DFT results

LDA gives SiGe3 [Cmcm, orthorhombic] a cell volume per atom of 22 Å³/atom.
r2SCAN gives ScGaO3 [R32] (+2.4% biaxial strain in the (0001) plane) a cell volume per atom of 11 Å³/atom.
LDA predicts that VTaCSi [R3m, rhombohedral] has a cell volume per atom of 12 Å³/atom.
Measurements on Sb2SeTe2 (R-3m) find a volume of 30.32 Å³/atom (302 K, diffraction). PBE+D3(BJ) predicts that tetradymite-type Sb2SeTe2 [R-3m] has a cell volume per atom of 30 Å³/atom.
Measurements on unstrained SiC (24-layer polytype, R3m) find a volume of 10.37 Å³/atom (diffraction). PBE gives 4H-SiC ((0001) plane strained biaxially by +3%) a cell volume per atom of 11 Å³/atom.
PBEsol predicts that Nb2CoCuSn2 [P3m1, trigonal] (under uniaxial strain of +4.5% in the [1-100] direction) has a cell volume per atom of 16 Å³/atom.
PET-OMat-S (machine-learned potential) gives CdMg4O5 [I-4m2, tetragonal] ((001) plane strained biaxially by +0.8%) a cell volume per atom of 13 Å³/atom.
LDA predicts that Zn5S3Se2 [R3m, rhombohedral] ((10-10) plane strained biaxially by +3%) has a cell volume per atom of 21 Å³/atom.
rev-vdW-DF2 gives MoReTe4 [P-6m2, hexagonal] a cell volume per atom of 26 Å³/atom.
rev-vdW-DF2 predicts that Cu2OF2 [C2/m, monoclinic] has a cell volume per atom of 12 Å³/atom.
MACE-MPA-0 (machine-learned potential) gives RuCo2PdSi8 [P4/mmm] a cell volume per atom of 14 Å³/atom.
In the lab, Zn2As2O7 (C2/c) shows a volume of 12.13 Å³/atom (240 K, diffraction). CHGNet 0.3.0 (machine-learned potential) predicts that Zn2As2O7 [C2/m, monoclinic] has a cell volume per atom of 12 Å³/atom.
PBEsol gives WIr3O8 [C2/m, monoclinic] a cell volume per atom of 11 Å³/atom.
In the lab, Ge (Fd-3m) shows a volume of 22.63 Å³/atom (diffraction). PBEsol gives R8 Ge a cell volume per atom of 21 Å³/atom.
Measurements on LaAlO3 (Pm-3m) find a volume of 11.11 Å³/atom (diffraction). RPBE predicts that LaAlO3 [I4/mcm, tetragonal] has a cell volume per atom of 11 Å³/atom.
PET-MAD-S 1.6+D3(BJ) (machine-learned potential) gives Sc3InN4 [Cmmm] a cell volume per atom of 12 Å³/atom.
SevenNet-l3i5 (machine-learned potential) predicts that Y2TaNbO8 [C2, monoclinic] ((001) plane strained biaxially by -2%) has a cell volume per atom of 12 Å³/atom.
PET-MAD-S 1.6 (machine-learned potential) gives PbGe5 [P2_1, monoclinic] a cell volume per atom of 23 Å³/atom.
PBE gives LaMn2Ge2C [P4/mmm] a cell volume per atom of 15 Å³/atom.
PBE gives SiGe3O8 [Pmm2, orthorhombic] a cell volume per atom of 9 Å³/atom.
PBE+U predicts that Ba2TmVO6 [Fm-3m, cubic] has a cell volume per atom of 14 Å³/atom.
vdW-DF gives Co2Ni2GeSi3 [Pm, monoclinic] ((001) plane strained biaxially by -1.5%) a cell volume per atom of 13 Å³/atom.
Measurements on unstrained Li2TeO3 (C2/m) find a volume of 27.53 Å³/atom (diffraction). LDA gives Li2TeO3 [Cc, monoclinic] ((100) plane strained biaxially by -0.5%) a cell volume per atom of 12 Å³/atom.
LDA predicts that WMo3SeTe7 [P3m1, trigonal] has a cell volume per atom of 24 Å³/atom.
PW91 gives NaBiSe2 [R-3m, rhombohedral] a cell volume per atom of 28 Å³/atom.
MACE-MPA-0 (machine-learned potential) predicts that Mg2SnGeO6 [R3, rhombohedral] ((0001) plane strained biaxially by +0.5%) has a cell volume per atom of 11 Å³/atom.
In the lab, Al4Zr3C6 (R3m) shows a volume of 11.97 Å³/atom (diffraction). PET-OMAD-S (machine-learned potential) predicts that Al4Zr3C6 [R-3m, rhombohedral] has a cell volume per atom of 12 Å³/atom.
PET-MAD-S 1.6+D3(BJ) (machine-learned potential) predicts that K4I3Cl [Pm-3m, cubic] has a cell volume per atom of 40 Å³/atom.
EAM (force field) gives L10 PtPd ((001) plane strained biaxially by -1.5%) a cell volume per atom of 15 Å³/atom.
PBE+U gives CdS2V2O10 [Fddd, orthorhombic] a cell volume per atom of 12 Å³/atom.
r2SCAN predicts that Cu2In2S3Se [C2, monoclinic] (under uniaxial strain of +0.5% in the [010] direction) has a cell volume per atom of 22 Å³/atom.
As measured, Bi2O3 (Pn-3m) has a volume of 16.19 Å³/atom (diffraction). PBEsol predicts that δ-Bi2O3 [Pn-3m, cubic] has a cell volume per atom of 17 Å³/atom.